Simulation summary

According to rev-vdW-DF2, RbMnSb in P4/nmm (using the RbMnBi cell parameters) has a mean nearest-neighbor separation of 3.074 Å and an average nearest-neighbor distance at the 4-coordinate Sb site of 2.783 Å. Experimentally, unstrained NbS (P-6m2) has a volume of 15.55 Å³/atom (diffraction). According to rev-vdW-DF2, niobium monosulfide in P$\bar{6}$m2 (uniaxial strain ε = -0.75% along [1$\bar{1}$00]) has a volume per atom of 15.6 Å³/atom. According to PET-OMat-S (machine-learned potential), La8Sc2Sb2SeS3 in C2/m (remark: without LO-TO splitting) has a top zone-centre optical mode of 258 1/cm. At the r²SCAN level, YGaN2 in R-3m shows a harmonic mean of the directional hole effective masses of 0.735 m0. At the PBEsol level, SrCr$_{2}$NiF$_{8}$ in Cmmm shows a mass per unit volume of 4.099 g/cc, a mean nearest-neighbor separation of 2.034 Å, an a of 6.786 Å, a b lattice parameter of 7.238 Å, a c-axis length of 6.637 Å and an average nearest-neighbor distance at the 6-coordinate Cr site of 2.035 Å. According to HSE06, WMo$_{5}$ in P$\bar{3}$m1 (remark: doubtful: the k-mesh, or the interpolation on it, may be too coarse) has a DOS within ~0.2 eV of E$_{F}$ of 0.349 states/eV per atom. At the PBEsol level, MnZn$_{4}$Sn in R3m (using the MnCu$_{4}$Sn cell parameters) shows a magnetic moment of 0.00 μ_B/atom. According to r²SCAN+D3(BJ), Ni$_{3}$GeSe$_{2}$ in P6$_{3}$/mmc has a DOS within ~0.4 eV of E$_{F}$ of 0.660 states/eV per atom. At the LDA level, trizinc diantimonide in C2/m (+2.4% equibiaxial strain in (010)) shows a volume per atom of 23.9 Å³/atom. According to HSE06+D3(BJ), Pt3ZrTeSe7 in P3m1 (at 2 GPa) has a calculated E$_{gap}$ of 0.00 eV. At the r²SCAN level, NaHCl2 in Pnnm shows an electron effective mass of 0.42 m0. According to PBEsol, SnSiGeO$_{6}$ in P1 has a volume per atom of 14.4 Å³/atom. At the r²SCAN level, Ba2YFe3O8 in P4/mmm (-1.5% biaxial strain in the (100) plane) shows a volume per atom of 12.8 Å³/atom. At the PBEsol level, In$_{5}$N$_{2}$P$_{2}$Sb in R3m shows a volume per atom of 22.6 Å³/atom. According to SCAN, CoTeI in P2$_{1}$/m has a calculated E$_{gap}$ of 0.61 eV. At the OFR2 level, Ag2Tl in Cmcm shows a volume per atom of 19.9 Å³/atom. According to HSE06+D3(BJ), C8H12N4 in P-1 (at 0.5 GPa) has a calculated minimum direct energy gap of 4.909 eV. According to PET-OMAD-S (machine-learned potential), SbAl$_{7}$P$_{2}$As$_{6}$ in Pm has a volume per atom of 23.0 Å³/atom. According to LDA, Pt$_{2}$S$_{2}$SeTe in P2$_{1}$/m (pressure: 0.5 GPa) has a DOS within ~0.4 eV of E$_{F}$ of 0.262 states/eV per atom. At the HSE06 level, La$_{2}$RhNiB$_{2}$N$_{2}$ in P$\bar{4}$m2 shows a compression modulus of 170 GPa. According to MACE-MPA-0 (machine-learned potential), Ag2PbSiSe2Te2 in C2 (remark: without LO-TO splitting) has a top zone-centre optical mode of 352 1/cm. At the r²SCAN level, FePt$_{3}$Ni$_{12}$ in P4/mmm (pressure: 4 GPa) shows an a of 3.582 Å, a c-axis length of 14.26 Å, a mass per unit volume of 12.21 g/cc, a mean nearest-neighbor separation of 2.503 Å, a minimum first-shell coordination distance d$_{min}$ of Pt of 2.533 Å and a largest Pt–ligand distance in the first coordination shell of 2.568 Å. According to PBEsol, ZrScP$_{4}$ in P6/mmm (remark: without LO-TO splitting) has a top zone-centre optical mode of 266 1/cm. In the lab, unstrained Ga2S3 (Cc) shows a band gap of 3.4 eV. According to HSE06, monoclinic gallium sesquisulfide in Cc (+1.12% shear, axes [001] and [010]) has a calculated minimum direct energy gap of 3.000 eV, a harmonic mean of the directional hole effective masses of 0.877 m0, an energy relative to the unstrained structure of 0.434 meV atom⁻¹ and a shear stress of 0.314 GPa.